| compound | space group | case | method | volume [Å³ per atom] | experiment |
|---|---|---|---|---|---|
| Sn₂Ge₂SeTe₃ | Cm | ε_[001] = +0.75%, uniaxial | PET-OMat-S (machine-learned potential) | 30 | - |
| Ga₃Al₂Sb₄As | R3m | - | GGA-PBE | 29 | - |
| Bi₂ScAlO₆ | P4/mmm | under 16 GPa pressure | GGA-PBE | 11 | - |
| FeB4 | Pnnm | - | MACE-MPA-0 (machine-learned potential) | 7 | volume 7.28 Å³/atom (diffraction) |
| Mo2Co | Fm-3m | at 4 GPa | AM05 | 15 | - |
| Al₄PAs₃ | Cm | - | PW91 | 23 | - |
| MgHf₂O₅ | Cmcm | - | MACE-MPA-0 (machine-learned potential) | 14 | - |
| LiSb3O8 | P21/c | at 6 GPa | PET-OMat-S (machine-learned potential) | 11 | LiSb3O8 (P21/c) at ambient pressure: volume 11.20 Å³/atom (diffraction) |
| SrCaFeNbO₆ | F-43m | - | GGA-PBEsol | 11 | - |
| calcium boride (CaB₆) | Pm-3m | ε_[001] = -0.75%, uniaxial | r²SCAN+D3(BJ) | 10 | unstrained CaB6 (Pm-3m): volume 10.17 Å³/atom (diffraction) |
| Tl₂BiSbSe₄ | C2/m | (010) plane strained biaxially by -2% | GGA-PBEsol | 27 | - |
| Co3NiSi8 | Pm-3m | - | GGA-PBE | 13 | - |